First-principles data

Crystal, Space group, System, Method, Remark, Result, lab value
MgLu2Al, "Fm-3m, no. 225", -, DFT (LDA), -, density of states within about 0.2 eV of the Fermi level 0.589 states/eV per atom; mean Fermi velocity 3.910 10⁵ m/s, -
Sn3Si3C4Ge2, "P3m1, no. 156", -, r2SCAN+rVV10, doubtful: it includes the strain energy of another functional's geometry, formation energy 0.34 eV/atom, -
Ba2Hf7Se16, "R-3, no. 148", -, SevenNet-l3i5+D3(BJ) (machine-learned potential), -, elastic constant C44 24.57 GPa; Poisson's ratio (Hill average) 0.323; longitudinal speed of sound in a polycrystal 3.612 km/s; transverse speed of sound in a polycrystal 1.848 km/s; elastic Debye temperature 209.4 K, -
Mg3Cu5, "C222, no. 21", -, DFT-PBEsol, -, longest distance from Mg to its first shell of neighbours 2.810 Å, -
zinc arsenide, "Pn-3m, no. 224", pressurized to 6 GPa, DFT-PBEsol, doubtful, density of states within about 0.2 eV of the Fermi level 0.151 states/eV per atom, -
Mg2Cd4S3Se3, "P3m1, no. 156", pressurized to 4 GPa, DFT-r2SCAN, -, volume 24.6 Å³/atom, -
MnBiSbTe4, -, freestanding sheet, PBE+U, -, electron affinity 4.02 eV, -
Ca2AuAg, "Fm-3m, no. 225", -, PET-OMAD-S (machine-learned potential), -, lowest optical phonon at the zone centre (negative if imaginary) 58.14 cm⁻¹, -
PtNiSi2, "Pmc21, no. 26", -, DFT-PBEsol, -, density of states within about 0.2 eV of the Fermi level 0.239 states/eV per atom, -
Al6TeSe3S2, -, freestanding sheet, DFT-r2SCAN, -, calculated smallest direct gap 2.323 eV, -
Pb3ZrNb2O9, "P4mm, no. 99", uniaxially strained by +0.8% along [001], DFT-PBE, -, density of states within about 0.4 eV of the Fermi level 0.294 states/eV per atom, -
Be2InN2Cl, "P-6m2, no. 187", -, RPBE, doubtful, hole mass (harmonic mean over directions) 0.898 m_e, -
rock salt lanthanum phosphide, "Fm-3m, no. 225", "biaxial ε_∥ = +3%, (001) plane", DFT-PBE, -, "energy relative to the unstrained cell 24.91 meV/atom; mean in-plane stress, positive in tension 4.463 GPa", -
W6CdPbSe6, "P-6, no. 174", -, PET-OMat-S (machine-learned potential), -, volume 22.2 Å³/atom, -
δ-tungsten carbide, -, "+1% equibiaxial strain in (0001), other strain components zero", PET-OMat-S (machine-learned potential), -, lowest optical phonon at the zone centre (negative if imaginary) 545.6 cm⁻¹, -
TlScTe2, "P4/mmm, no. 123", -, DFT-PBE, doubtful, density of states within about 0.2 eV of the Fermi level 0.624 states/eV per atom, -
HfVS4, -, "freestanding sheet, +1.6% in-plane uniaxial strain perpendicular to the shortest lattice vector, other dimensions fixed", DFT-PBE, -, work function 5.97 eV, -
RhCo, "P4/mmm, no. 123", -, DFT-PBE, -, net magnetic moment 0.82 μB/atom, -
Ca2Co2O5, "Pbam, no. 55", -, DFT (LDA), -, density of states within about 0.4 eV of the Fermi level 0.676 states/eV per atom; spin polarisation near the Fermi level -63.76 %; largest spin moment on one atom 1.681 μB, -
Ge4Se3Te, "P4mm, no. 99", -, rev-vdW-DF2, -, formation energy -0.20 eV/atom, -
Pb2SnTiO6, "P4/mmm, no. 123", -, MACE-MPA-0 (machine-learned potential), without LO-TO splitting, highest zone-center phonon frequency 704 cm-1, -
Ba5Ti4VO15, Cmmm, -, PBE+U, -, formation energy -3.38 eV/atom, -
GeSiC2, "P3m1, no. 156", -, HSE06@PBE, -, calculated band gap 2.61 eV, -
B2 ScAl, "Pm-3m, no. 221", "biaxial ε_∥ = +3%, (111) plane", DFT-PBE, -, calculated band gap 0.00 eV, -
PtNiGeSi, "Pmn21, no. 31", -, DFT-PBE, -, density of states within about 0.2 eV of the Fermi level 0.316 states/eV per atom, -
W2Nb2Se7Te, Pm, +3% biaxial strain in the (001) plane, r2SCAN+D3(BJ), -, volume 22.9 Å³/atom, -
ZrMoSi4, "P2, no. 3", uniaxially strained by +0.8% along [001], DFT (LDA), -, "density of states within about 0.4 eV of the Fermi level 0.300 states/eV per atom; energy relative to the unstrained cell 0.742 meV/atom; uniaxial stress, positive in tension 2.150 GPa", -
fluorite-type lead(II) fluoride, -, "+3% equibiaxial strain in (111), other strain components zero", DFT-PBEsol, -, lowest optical phonon at the zone centre (negative if imaginary) 58.86 cm⁻¹; mean electronic relative permittivity 3.337; long-wavelength refractive index (mean over directions) 1.827; birefringence (extraordinary less ordinary index) 0.007, "unstrained PbF2 (Fm-3m): refractive index = 1.7611 (at 632.8 nm, 293 K, prism refractometer); unstrained PbF2 (fluorite, Fm-3m): electronic permittivity = 2.9 (approximate value)"
Cu2Sb-type dimanganese antimonide, -, uniaxially strained by +3% along [001], DFT-PBE, -, lattice constant a 3.881 Å; lattice constant c 6.657 Å; density 7.673 g/cm³; mean distance to the nearest neighbour 2.688 Å; shortest distance from Sb to its first shell of neighbours 2.750 Å; longest distance from Sb to its first shell of neighbours 2.843 Å, "unstrained Mn2Sb (C38 type, P4/nmm): a = 4.09, c = 6.57 Å; unstrained Mn2Sb (P4/nmm): density = 7 g/cm³"
InGaAlAs3, P3m1, -, PET-OMat-S (machine-learned potential), -, volume 25.6 Å³/atom, -
Cs4SeS4, P-43m, -, PBEsol+D3(BJ), -, lowest optical phonon at the zone centre (negative if imaginary) 27.06 cm⁻¹, -
PtS2, P63/mmc, -, MACE-MPA-0 (machine-learned potential), doubtful: it includes the strain energy of another functional's geometry, energy relative to the octahedral (1T) structure 497.9 meV/atom, -